Li2MgTa2O7 in Cm by DFT (r2SCAN) => volume 11 Å³ per atom
AlZn2CdMn4 in I4/mmm by DFT (r2SCAN) => energy of formation -0.1 eV per atom
Li2BeSiS4 in I-4 by hybrid DFT (HSE06) => net moment 0.0 μB per atom
IrS2 (iridium disulphide) in Pnma by DFT (r2SCAN) => volume 17 Å³ per atom [lab value: volume 16.54 Å³/atom (diffraction)]
Cr3InZn2O8 in C2 by DFT (r2SCAN) => net moment 0.0 μB per atom
Al6Ni3Si in R-3m, spin-unpolarized by DFT (r2SCAN) => density 4.33 g/cm³, cohesive energy 4.47 eV/atom, states at Fermi level 0.21 per eV per atom
CsFeI4 in Pnma by r2SCAN+U+rVV10 => density 4.22 g/cm³, energy above competing phases 49 meV/atom
MoTaO4 in P-421m by r2SCAN+U => density 7.85 g/cm³, energy above competing phases -59 meV/atom
Eu2AlSiO6 in I4/mmm by DFT (r2SCAN) => energy of formation -3.3 eV per atom
Tl3VO4 (thallium(I) orthovanadate) in I-43m by r2SCAN+rVV10 => energy above competing phases 78 meV/atom
Ag2Se (disilver selenide) in I4132 by DFT (PBE) => net moment 0.0 μB per atom
RbSb in P212121 by HSEsol => energy of formation -0.5 eV per atom [lab value: formation enthalpy -100 kJ/mol (298.15 K, National Bureau of Standards selected value)]
alpha-ThSi2-type LaGe2 in I41/amd by DFT (r2SCAN) => volume 24 Å³ per atom
BaSr4O5 in I4/mmm by hybrid DFT (HSE06) => computed least direct gap 3.69 eV
KCs2As in P63/mmc by r2SCAN+rVV10 => energy above competing phases -6 meV/atom
Sc4MgCaO8 in F-43m by DFT (PBE) => computed least direct gap 3.94 eV